{"compound": "PtNi4", "space_group": "I4/m", "system": "-4.5% uniaxial strain along [110]", "method": "SevenNet-0 (machine-learned potential)", "average volume per atom [A^3/atom]": 11.8}
{"compound": "Ni2In3", "space_group": "P-3m1", "method": "r2SCAN+SOC", "average volume per atom [A^3/atom]": 17.6, "observed": "volume = 17.65 Å³/atom (diffraction)"}
{"compound": "Lu2RhNi", "space_group": "P4/mmm", "method": "MS-PBEl", "average volume per atom [A^3/atom]": 18.2}
{"compound": "Y6AlGaSe4", "space_group": "C2/m", "method": "r²SCAN", "average volume per atom [A^3/atom]": 24.9}
{"compound": "BiAuTe2", "space_group": "R-3m", "method": "HSE06", "average volume per atom [A^3/atom]": 39.3}
{"compound": "Mg2GeSe4", "space_group": "Fd-3m", "system": "at 4.5 GPa", "method": "BLYP", "average volume per atom [A^3/atom]": 23.1}
{"compound": "NiCuAl", "space_group": "Cmcm", "system": "+2.4% biaxial strain in the (010) plane", "method": "r²SCAN", "average volume per atom [A^3/atom]": 12.0}
{"compound": "TaMoInC", "space_group": "P-6m2", "method": "HSE03", "average volume per atom [A^3/atom]": 15.1}
{"compound": "TlPN2", "space_group": "Fd-3m", "method": "HSE06", "average volume per atom [A^3/atom]": 13.1}
{"compound": "Mg5S3Te2", "space_group": "Imm2", "method": "GGA-PBEsol", "average volume per atom [A^3/atom]": 26.3}
{"compound": "InMg", "space_group": "P4/mmm", "method": "AM05", "average volume per atom [A^3/atom]": 22.7, "observed": "volume = 23.03 Å³/atom (diffraction)"}
{"compound": "Hf2Al", "space_group": "I4/mcm", "method": "PET-OMat-S (machine-learned potential)", "average volume per atom [A^3/atom]": 20.4}
{"compound": "Rb2NaInCl6", "space_group": "Fm-3m", "method": "PET-OMat-S+D3(BJ) (machine-learned potential)", "average volume per atom [A^3/atom]": 28.5}
{"compound": "Rh2IrAl3", "space_group": "P4/mmm", "method": "PET-OMAD-S (machine-learned potential)", "average volume per atom [A^3/atom]": 13.2}
{"compound": "trigonal BaSi2", "space_group": "P-3m1", "system": "at 2 GPa", "method": "PET-OMAD-S (machine-learned potential)", "average volume per atom [A^3/atom]": 23.7, "observed": "BaSi2 (P-3m1) at ambient pressure: volume = 25.20 Å³/atom (diffraction)"}
{"compound": "Cu2MnZrTe4", "space_group": "Fmm2", "method": "GGA-PBEsol", "average volume per atom [A^3/atom]": 28.1}